Calculated properties

Formula & Symmetry & System & Method & Remark & Result & measured \\
\hline
GaAl$_{2}$N$_{3}$ & Cm, monoclinic & ε_[100] = -2.4%, uniaxial & SevenNet-l3i5 (machine-learned potential) & - & ΔE vs. the undeformed cell 5.547 meV per atom; uniaxial stress (tension positive) -6.736 GPa & - \\
ScGaS$_{3}$ & P3m1, trigonal & at p = 1 GPa & MACE-MPA-0+D3(BJ) (machine-learned potential) & - & volume 20.5 Å³/atom & - \\
CaC$_{2}$ & P$\bar{1}$, triclinic & P$\bar{1}$ configuration 2 prior to optimization & r2SCAN & doubtful: it includes the strain energy of another functional's geometry & ΔH$_{f}$ -0.20 eV atom⁻¹ & CaC2 (C11, I4/mmm): formation enthalpy -59.8 kJ/mol, or -0.207 eV/atom (298 K) \\
LiOsCa$_{2}$O$_{6}$ & Fm$\bar{3}$m, cubic & at p = 3 GPa & PBE & - & lattice constant a 7.648 Å; density 5.543 g/cm³; mean nearest-neighbour distance 2.048 Å; shortest bond length from Ca to its first coordination sphere 2.704 Å; maximum first-shell Ca–neighbour separation r$_{max}$ 2.704 Å; relative change in volume ΔV/V$_{0}$ -2.710 % & - \\
RbCuVN$_{2}$ & P$\bar{4}$m2, tetragonal & - & PBE & - & volume 16.5 Å³/atom & - \\
Pb5C3Ge2 & R3m & at 2 GPa & PBE & - & volume 23.0 Å³/atom & - \\
Sc$_{6}$YN$_{7}$ & R$\bar{3}$m, rhombohedral & - & PET-OMAD-S (machine-learned potential) & - & C44 158.1 GPa; Hill-averaged Poisson ratio 0.183; speed of sound (longitudinal, polycrystalline) 9.306 km s⁻¹; polycrystalline transverse sound velocity 5.798 km s⁻¹; Θ$_{D}$ (elastic) 840.9 K & - \\
MgMn$_{6}$Sn$_{6}$ & P6/mmm, hexagonal & spin-restricted & r2SCAN & - & calculated E$_{g}$ 0.00 eV & - \\
Ge2SiN4 & P21/m & +0.8% biaxial strain in the (001) plane & LDA & - & m$_{e}$* 0.35 m0 & - \\
In$_{2}$GaAlO$_{6}$ & R3, rhombohedral & ε_[0001] = +1.5%, uniaxial & MACE-MPA-0 (machine-learned potential) & - & ΔE vs. the undeformed cell 1.908 meV per atom; uniaxial stress (tension positive) 3.666 GPa & - \\
Na$_{2}$Pb$_{2}$Cl$_{3}$I$_{3}$ & P$\bar{4}$m2, tetragonal & - & PET-OMat-S+D3(BJ) (machine-learned potential) & - & volume 42.4 Å³/atom & - \\
V$_{2}$Se$_{5}$ & I4/mmm, tetragonal & at p = 1.5 GPa & LDA & - & electronic DOS in a window of about ±0.2 eV centered on the Fermi energy 0.755 states/eV per atom & - \\
ZrNb$_{2}$N$_{3}$ & Immm, orthorhombic & ε$_{biax}$ = -1.2% in the (100) plane & r2SCAN & - & calculated E$_{g}$ 0.00 eV & - \\
PtMn3 & Pm-3m & - & PET-OMat-S (machine-learned potential) & not the ground state & volume 13.1 Å³/atom & volume 14.08 Å³/atom (diffraction) \\
ScInN$_{2}$ & R$\bar{3}$m, rhombohedral & ε$_{biax}$ = -2.4% in the (0001) plane & WC & - & calculated E$_{g}$ 1.61 eV & - \\
YBi$_{2}$O$_{4}$Cl & P4/mmm, tetragonal & - & MACE-MPA-0 (machine-learned potential) & - & volume 17.4 Å³/atom & volume 16.46 Å³/atom (diffraction) \\
ZrTiO$_{4}$ & I$\bar{4}$m2, tetragonal & - & LDA & - & ΔH$_{f}$ -3.58 eV atom⁻¹ & ZrTiO4 (alloy, Pbcn): formation enthalpy -2024 kJ/mol (298.15 K, oxide-melt solution calorimetry) \\
CoCl2 & P-3m1 & - & LDA (VWN) & - & total magnetic moment per atom 1.00 Bohr magnetons per atom & - \\
InGaN$_{2}$ & P6$_{3}$mc, hexagonal & at p = 4 GPa & PBE & - & volume 12.7 Å³/atom & - \\
VTiSi$_{2}$ & Cmmm, orthorhombic & +3% uniaxial deformation along [001], cell otherwise fixed & MS2 & - & electronic DOS in a window of about ±0.2 eV centered on the Fermi energy 0.638 states/eV per atom; mean magnitude of the group velocity on the Fermi surface 3.456 10⁵ m/s; ΔE vs. the undeformed cell 10.22 meV per atom; uniaxial stress (tension positive) 7.820 GPa & - \\
CrNbSe4 & Cmmm & - & MACE-MPA-0 (machine-learned potential) & without LO-TO splitting & top zone-centre optical mode 215 cm⁻¹ & - \\
cubic CsO4Cl & F-43m & +1% uniaxial strain along [110], other dimensions held & r2SCAN & doubtful & hole effective mass (harmonic mean over directions) 3.729 m0 & - \\
MnAu$_{2}$ & I4/mmm, tetragonal & at p = 5 GPa & PBEsol & - & total magnetic moment per atom 1.33 Bohr magnetons per atom & MnAu2 (tetragonal, I4/mmm) at ambient pressure: saturation moment per atom 1.16 μB (in a saturating field, field-induced ferromagnetic state, extrapolated to infinite field and 0 K, magnetization) \\
HfMo$_{3}$N$_{4}$ & P4/mmm, tetragonal & - & PBE & - & density 10.21 g/cm³; mean nearest-neighbour distance 2.150 Å; lattice constant a 3.108 Å; c-axis length 8.794 Å; mean bond length between the Mo site and its 6 nearest neighbours 2.198 Å & - \\